DFT results

Within DFT-PBEsol, the (010) surface of Sc2Co3Ge5 [Cmc21] (no spin) is found to have a work function of 4.5 eV.
Ca2CrTaO6 [P21/c] was studied in hybrid DFT (HSE06), where its largest atomic moment equals 2.43 μB, its magnetisation equals 0.00 T and its lead of parallel spins over the best other order equals -8 meV per magnetic atom.
orthorhombic CsEuMo2O8 [Pccm] was studied in DFT (r2SCAN), where its volume equals 16 Å³/atom. In experiments on CsEuMo2O8 (P2/c), the volume is 16.34 Å³/atom (300 K, diffraction).
orthorhombic CuPd(CN)4 [Cmcm] was studied in r2SCAN+rVV10, where its largest atomic moment equals 0.70 μB, its magnetisation equals 0.00 T and its lead of parallel spins over the best other order equals -3 meV per magnetic atom.
Within DFT (r2SCAN), fluorite-type PtGa2 [Fm-3m] is found to have a density of 10.62 g/cm³, an energy above competing phases of -44 meV/atom, a cohesive energy of 4.41 eV/atom and a states at Fermi level of 0.36 per eV per atom.
Within DFT (r2SCAN), an interstitial He atom (He_i) in triclinic Zr7O8N4 [P1] is found to have a change of the cell's net moment with one He atom added of 0.00 μB.
monoclinic Sr3Cu2Ga3(001) surface [C2/m] was studied in DFT (r2SCAN) (remark: on the Sr side of (001), O next to Sr, H to Ga and Sr), where its barrier to splitting adsorbed H2O in r2SCAN equals 0.18 eV, its transition-state energy for splitting H2O in r2SCAN equals -0.671 eV and its energy of H2O's fragments side by side in r2SCAN equals -2.89 eV.
cubic NiCoCr4S8 [F-43m] was studied in DFT (r2SCAN), where its bulk modulus equals 91 GPa.
Within r2SCAN, harmonic, La7Y24GaO48 [R-3] (element: Ga) is found to have a root-mean-square displacement of Ga along one axis at 298 K by r2SCAN of 0.077 Å.
rhombohedral Zr4MoC5 [R-3m] was studied in DFT (r2SCAN), where its density equals 6.96 g/cm³, its energy above competing phases equals 53 meV/atom, its cohesive energy equals 7.43 eV/atom and its states at Fermi level equals 0.24 per eV per atom.
hexagonal HfMoNi6 [P-6m2] was studied in DFT (r2SCAN), where its shear modulus equals 91 GPa and its Young's modulus equals 240 GPa.
Within r2SCAN+rVV10, Bi2GaSe4 [R-3m] (remark: the magnetic order is undecided) is found to have a largest atomic moment of 0.16 μB, a magnetisation of 0.00 T, a size of the spin polarisation at Fermi level of 0.00 % and a lead of parallel spins over the best other order of -3 meV per magnetic atom.